Computed values

According to PBE+D3, orthorhombic dipotassium sulfate has a bulk modulus B of 32 GPa.
Experiment gives NdPO4 (P21/c) a bulk modulus of 127 GPa (polycrystal). According to vdW-DF2, monazite-(Nd) (neodymium(III) phosphate) has a bulk modulus B of 112 GPa.
In experiments on CaTiSiO5 (C2/c), the bulk modulus is 131.4 GPa (titanite structure, A2/a, isothermal, high-pressure phase, fit to data above 3.6 GPa, K' fixed at 4, high-pressure X-ray diffraction). At the SCAN, Reuss's bound, as under hydrostatic pressure level, CaTiSiO5 [C2/c] shows a bulk modulus B of 129 GPa.
Experimentally, Y2O3 (Ia-3) has a bulk modulus of 150 GPa (cubic). At the BLYP level, cubic yttrium sesquioxide shows a bulk modulus B of 132 GPa.
Experimentally, Pb2CsBr5 (I4/mcm) has a bulk modulus of 11.5 GPa (tetragonal layered, high-pressure diffraction). According to MS2, Reuss's bound, as under hydrostatic pressure, tetragonal Pb2CsBr5 [#140] has a bulk modulus B of 12 GPa.
As measured, Ca (Fm-3m) has a bulk modulus of 17.6 GPa. At the optB86b-vdW level, alpha-calcium metal shows a bulk modulus B of 17 GPa.
As measured, FeCr2O4 (Fd-3m) has a bulk modulus of 203.3 GPa (chromite, spinel, single crystal, 298 K, adiabatic). At the DFT (LDA) level, ferrous chromite (FeCr2O4) [#227] shows a bulk modulus B of 213 GPa.
According to r2SCAN+D3, AlZr3 [#221] has a bulk modulus B of 105 GPa.